We ran r2SCAN+rVV10 on Fr2TeS2 (Cmc21) and found that its E_f is -0.98 eV/atom.
When C18H24O2 (P-1, No. 2) is calculated with r2SCAN+rVV10, the mean atomic volume is 8.0 A^3/atom. In experiments on it, the volume is 8.66 Å³/atom (233 K, diffraction).
When ZrRh6Al5 (Cmmm, No. 65) is calculated with DFT (r2SCAN), the E_f is -1.10 eV/atom.
When Ca2Pt2Si (C2/c, No. 15) is calculated with DFT (r2SCAN), the interband ε2 at 3 eV is 9.9 and the interband ε2 at 5 eV is 7.4.
We ran r2SCAN+rVV10 on Na4LaAc3Te8 (R-3m, No. 166) and found that its electric field gradient Vzz at La is 1.15 ×10²¹ V/m², its La-site field-gradient asymmetry parameter is 0.00, its absolute value of the nuclear quadrupole coupling constant of lanthanum is 5.72 MHz, its position of the highest-frequency peak in the lanthanum NQR spectrum is 1.22 MHz, its electric field gradient Vzz at Ac is 3.93 ×10²¹ V/m² and its Ac-site field-gradient asymmetry parameter is 0.26.
When ZrTiTaNb (F-43m, No. 216) is calculated with DFT (r2SCAN), the Nb 4d electron count per atom (filled states) is 4.4 and the normalized first moment of the occupied Nb 4d projected density of states about EF is -1.54 eV.
When ZrNbCu2Ge4 (P4mm, No. 99) is calculated with DFT (r2SCAN), the Zr-4d N(EF) per eV per Zr atom is 0.36, the Nb-4d N(EF) per eV per Nb atom is 0.41, the Cu-3d N(EF) per eV per Cu atom is 0.052, the Ge-4s N(EF) per eV per Ge atom is 0.008 and the Ge-4p N(EF) per eV per Ge atom is 0.12.
When HfSi2O6 (C2/c) is calculated with DFT (r2SCAN), the average Bader charge of Hf is 2.77 e, the average Bader charge of Si is 3.35 e and the average Bader charge of O is -1.58 e.
When BaMg2Rh (Cmcm, No. 63) is calculated with DFT (r2SCAN), the shortest Mg–Rh distance is 2.73 Å and the shortest Ba–Rh distance is 3.16 Å.
When Ba2Ag2F7 (C2/m, No. 12) is calculated with DFT (r2SCAN), the energy above the ground-state hull is 106 meV per atom, the atomisation energy per atom is 4.21 eV/atom and the density is 5.49 g/cm^3.
When UP2O6F2 (P-3m1) is calculated with hybrid DFT (HSE06), the calculated smallest valence-to-conduction band separation at the same k-point is 3.53 eV.
We ran hybrid DFT (HSE06) on K2MgMnCl6 (R-3m, No. 166) and found that its largest unsigned sphere-projected magnetic moment among manganese sites is 4.46 μB.
When Cr6AlSn (R-3) is calculated with DFT (r2SCAN), the electric field gradient Vzz at Cr is 1.45 ×10²¹ V/m², the Cr-site field-gradient asymmetry parameter is 0.91, the absolute value of the nuclear quadrupole coupling constant of chromium is 5.26 MHz, the position of the highest-frequency peak in the chromium NQR spectrum is 2.97 MHz, the electric field gradient Vzz at Al is 1.57 ×10²¹ V/m² and the Al-site field-gradient asymmetry parameter is 0.00.
We ran DFT (r2SCAN) on Ca5Pd2Ga (I4/mcm) and found that its electric field gradient Vzz at Pd is -7.13 ×10²¹ V/m², its Pd-site field-gradient asymmetry parameter is 0.04, its absolute value of the nuclear quadrupole coupling constant of palladium is 114 MHz, its position of the highest-frequency peak in the palladium NQR spectrum is 34.1 MHz, its electric field gradient Vzz at Ga is 0.68 ×10²¹ V/m² and its Ga-site field-gradient asymmetry parameter is 0.00.
When CuFeCrTe4 (P4122) is calculated with DFT (r2SCAN), the electronic density of states at the Fermi level N(EF) is 0.43 per eV per atom.
When Fr2NiI5 (I4mm, No. 107) is calculated with r2SCAN+U+rVV10, the electron effective mass m* is 1.50 m₀.
We ran r2SCAN+rVV10 on C21H30CuF6Sb (R3, No. 146) and found that its me* (∥ ab) is 3.7 m₀ and its me* along c is 4.1 m₀.
We ran r2SCAN+U+rVV10 shifted to the HSE06 gap on CsCoSbCl6 (P312, No. 149) and found that its ordinary index no at 589 nm (E ⊥ c) is 1.90 and its c-axis refractive index at 589 nm is 1.85.
When Cs2UBr5Cl (I4mm, No. 107) is calculated with r2SCAN+U, the μ_U is 1.90 μB.
When ZrNbFe (Amm2, No. 38) is calculated with DFT (r2SCAN), the C11 is 193 GPa, the C12 is 96.3 GPa, the C13 is 102 GPa, the C22 is 202 GPa, the C23 is 105 GPa and the C33 is 178 GPa.
We ran r2SCAN+rVV10 shifted to the HSE06 gap on CsLiPuS3 (P21/m, No. 11) and found that its refractive index extrapolated to infinite wavelength is 2.27, its electronic part of the relative permittivity (εel) is 5.15, its index of refraction n for 589 nm light is 2.42, its long-wavelength birefringence is 0.319, its double refraction for 589 nm light is 0.452 and its direct absorption edge (α = 1 μm⁻¹) is 1.81 eV.
We ran DFT (r2SCAN) on Cu2GaSe2S (Cc, No. 9) and found that its shortest Cu–S distance is 2.25 Å, its shortest Ga–S distance is 2.28 Å and its shortest Cu–Se distance is 2.37 Å.
We ran hybrid DFT (HSE06) on BaSn(SO4)2 (P-3, No. 147) and found that its calculated band gap Eg is 5.10 eV.
When BaAuF6 (P-1, No. 2) is calculated with DFT (r2SCAN), the separation of the two highest valence bands in the VBM spin channel is 1.21 eV.